DFT results

AgCu6In5 (space group P3m1) / r2SCAN / lattice parameter a: 3.086 Å / lattice constant c: 25.78 Å / crystal density: 8.303 g/cm³ / mean nearest-neighbour (NN) spacing: 2.621 Å / shortest Ag–X distance (X in the first shell): 2.667 Å / d$_{max}$ from Ag to its first coordination shell: 3.086 Å
W$_2$MoO$_9$ (space group Cmmm, No. 65), -1.6% equibiaxial strain in (001) / PBEsol / lattice parameter a: 7.289 Å / b: 12.59 Å / lattice constant c: 3.810 Å / crystal density: 5.771 g/cm³ / mean nearest-neighbour (NN) spacing: 1.885 Å / shortest Mo–X distance (X in the first shell): 1.873 Å
ZrTi3Si4 (space group Pm), at 8 GPa / r2SCAN / lattice parameter a: 5.012 Å / b: 3.623 Å / lattice constant c: 6.526 Å / crystal density: 4.865 g/cm³ / mean nearest-neighbour (NN) spacing: 2.469 Å / shortest Ti–X distance (X in the first shell): 2.525 Å
ordered PdGe$_{0.5}$Si$_{0.5}$ (space group P2$_1$, No. 4), +0.8% equibiaxial strain in (001) / PBEsol / lattice parameter a: 4.992 Å / b: 4.743 Å / lattice constant c: 5.065 Å / crystal density: 8.739 g/cm³ / mean nearest-neighbour (NN) spacing: 2.491 Å / shortest Ge–X distance (X in the first shell): 2.618 Å
Na$_5$MnO$_4$ (space group Pmn2$_1$, No. 31), spin polarization neglected / PBE / lattice parameter a: 7.708 Å / b: 6.082 Å / lattice constant c: 5.939 Å / crystal density: 2.790 g/cm³ / mean nearest-neighbour (NN) spacing: 2.084 Å
siderite (FeCO$_3$) / r2SCAN / lattice parameter a: 4.705 Å / lattice constant c: 15.00 Å / crystal density: 4.015 g/cm³ / mean nearest-neighbour (NN) spacing: 1.459 Å [experiment: a = 4.686, c = 15.362 Å (single crystal, single-crystal X-ray diffraction), density = 3.9 g/cm³ (siderite)]
LuBiAl$_2$O$_6$ (space group P4/mmm, No. 123), pressure: 7.5 GPa / PBE / lattice parameter a: 5.227 Å / lattice constant c: 3.685 Å / crystal density: 8.807 g/cm³ / mean nearest-neighbour (NN) spacing: 1.995 Å / shortest O–X distance (X in the first shell): 1.843 Å / d$_{max}$ from O to its first coordination shell: 1.849 Å
Pd$_3$AuSn$_2$ (space group P-3m1, No. 164), uniaxially strained by -1% along [1-100] / PBEsol / lattice parameter a: 4.518 Å / lattice constant c: 5.713 Å / crystal density: 12.29 g/cm³ / mean nearest-neighbour (NN) spacing: 2.715 Å / shortest Sn–X distance (X in the first shell): 2.645 Å / d$_{max}$ from Sn to its first coordination shell: 3.116 Å